Calculated properties

Q: What does r2SCAN give for Li$_5$BiO (No. 14)?
A: The formation energy from the elements is -1.13 eV/atom.

Task: estimate the r2SCAN+rVV10 result for Ba$_2$Mn$_2$BeAs$_2$Te$_2$ (No. 115).
Answer: net magnetization 0.00 μB per atom

Task: estimate the a test of r2SCAN's magnetic order (no splitting calculated) result for Sr$_2$Ru$_2$O$_7$ (No. 227) (remark: not an altermagnet).
Answer: mean AM spin splitting at the HSE06 level 0.000 eV

Task: estimate the PBEsol+DMFT at 600 K result for MgCd$_2$FeSn$_2$O$_8$ (No. 5).
Answer: magnetic-ion share of the DMFT DOS at the gap edge where that share is smaller (0 if gapless or if a wide band sets the gap) 4 %

Q: What does PBEsol give for Sc3Zr3CoSb2 (P-62m)?
A: The mass density is 6.29 g cm⁻³, the E$_{compound}$ − E$_{competing}$ phases is 34 meV per atom and the DOS(E$_F$) is 1.48 per eV per atom.

Task: estimate the r2SCAN+rVV10 result for a (103)-oriented Be$_4$As$_2$S surface (No. 137).
Answer: E$_{surf}$ 0.79 J/m2

Q: What does r2SCAN+U give for Ni6Fe2O9 (P-31m)?
A: The formation energy from the elements is -1.33 eV/atom.

Task: estimate the AFQMC on cohesion (with the RPA's size correction) result for InAl3N4 (Cm).
Answer: atomisation energy per atom calculated with AFQMC 5.27 eV/atom and ratio of the correlation contribution to the total cohesive energy 39 %

Q: What does r2SCAN give for Au$_2$RuO$_5$ (No. 55)?
A: The mass density is 8.66 g cm⁻³, the E$_{compound}$ − E$_{competing}$ phases is 56 meV per atom, the energy of cohesion is 3.90 eV/atom and the DOS(E$_F$) is 0.34 per eV per atom.

Q: What does r2SCAN give for VPt$_2$Al$_3$ (No. 166)?
A: The mean atomic volume is 15.3 A^3/atom.

Task: estimate the r2SCAN result for Ta$_7$C (No. 12).
Answer: mass density 16.08 g cm⁻³, E$_{compound}$ − E$_{competing}$ phases 38 meV per atom, energy of cohesion 8.14 eV/atom and DOS(E$_F$) 0.87 per eV per atom

Task: estimate the r2SCAN+rVV10 result for SrMo$_2$O$_4$ (No. 2).
Answer: formation energy from the elements -2.37 eV/atom

Q: What does r2SCAN+rVV10 give for TiO2 (P63/mmc)?
A: The mean atomic volume is 11.2 A^3/atom.
In the lab, TiO2 (P42/mnm) shows a volume of 10.40 Å³/atom (diffraction).

Task: estimate the r2SCAN+rVV10 result for Ag$_2$Nb$_2$S$_5$ (No. 62).
Answer: net magnetization 0.00 μB per atom

Task: estimate the r2SCAN+DMFT at 600 K with a fixed double counting result for Cr$_5$B$_2$As (No. 140) (double counting: fixed, bands: r2scan, kelvin: 600).
Answer: magnetic-ion share of the DMFT DOS at the gap edge where that share is smaller (0 if gapless or if a wide band sets the gap) 0.00 %

Q: What does r2SCAN give for cryolite-type Na3CuF6 (P21/c)?
A: The formation energy from the elements is -2.53 eV/atom.